First-principles data

cubic yttrium(III) oxide (Ia3̄), +2.4% (001) biaxial strain / HSE06@PBE / theoretical minimum direct energy gap: 5.529 eV [experiment: unstrained Y2O3 (Ia-3): band gap 5.6 eV (approximate)]
HgGaAlO₄ (R3m), [112̄0], [0001] shear strain component = +3% / PET-MAD-S 1.6 (machine-learned potential) / strain energy: 1.507 meV/atom / τ_shear: 1.465 GPa
Mg4SSe3 (R3m) / DFT (PBEsol) / theoretical E_gap: 2.54 eV
TiAl (P-6m2), -0.8% biaxial strain in the (11-20) plane / DFT (PBEsol) / theoretical E_gap: 0.00 eV [experiment: unstrained TiAl (P4/mmm): band gap 0 eV (metallic, no gap)]
antiperovskite Fe₃RhN, (001)-plane biaxial strain: +1%, cell clamped out of plane / DFT (PBE) (remark: doubtful) / D(E) averaged from about 0.2 eV below to about 0.2 eV above EF: 0.782 states/eV per atom / spin polarization near the Fermi level: -58.00 %
SnCuO₂ (P4mm) / rev-vdW-DF2 / bulk modulus B: 41 GPa
KCdBi (P4/nmm) / r2SCAN meta-GGA (remark: without LO-TO splitting) / ω_max(Γ): 130 cm^-1
MnP-type nickel monosilicide, -1.2% (001) biaxial strain / DFT (PBEsol) / maximum first-shell Ni–neighbour separation r_max: 2.681 Å / ε⊥ (normal to the (001) plane): 1.305 %
CdSc₂SnO₆ (P6̄m2), at 3 gigapascals / r2SCAN meta-GGA / unit cell dimension a: 3.517 Å / lattice constant c: 12.04 Å / calculated density: 5.371 g/cm^3 / average nearest-neighbour interatomic distance: 2.032 Å / minimum first-shell coordination distance d_min of Sc: 2.095 Å / maximum first-shell Sc–neighbour separation r_max: 2.364 Å
oxovanadium(V) phosphate (VPO₅) (P4/nmm) / PBE+U / theoretical minimum direct energy gap: 2.039 eV
Ga₂Al₃P₃As₂ (R3m), (0001)-plane biaxial strain: +1.5%, cell clamped out of plane / PET-OMat-S (machine-learned potential) / strain energy: 5.434 meV/atom / average of the two in-plane principal stresses (tension taken as positive): 2.560 GPa
CsCl-type rubidium chloride, +1.2% (110) biaxial strain / MACE-MPA-0 (machine-learned potential) / mean atomic volume: 32.2 Å3/atom [experiment: unstrained RbCl (Fm-3m): volume 35.60 Å³/atom (diffraction)]
ZnGaPS (R3m) / DFT-LDA / mean atomic volume: 19.4 Å3/atom
In₂GaPAs₂ (Cm) / r2SCAN+D4 / formation enthalpy: -0.39 eV per atom
Sn₄S₇Se (R3m) / AM05 / electron band mass: 0.42 m_e
Pb₃C₂Ge (P3m1) / DFT (PBE) / D(E) averaged from about 0.2 eV below to about 0.2 eV above EF: 0.243 states/eV per atom